Computed values

Crystal	Symmetry	Case	Functional	Result	measured
AgPb	Pm-3m	(110) surface, 10.3 Å film	EAM (force field)	specific surface energy 0.52 J/m2	-
zinc-blende BP	F-43m	(110) surface, 8.0 Å film	WC	CBM depth below vacuum 4.97 eV	-
TiMo3N2	Imm2	(010) surface, 8.4 Å film	PET-MAD-S 1.6 (machine-learned potential)	specific surface energy 1.98 J/m2	-
perovskite lanthanum scandate	-	Bi-for-La substitution, 1 of 8 replaced	DFT-PBE	calculated largest energy gap near the Fermi level 3.811 eV; calculated ε(lowest unoccupied) − ε(highest occupied) 3.811 eV	undoped LaScO3 (Pnma): band gap 6.0 eV (onset of optical conductivity)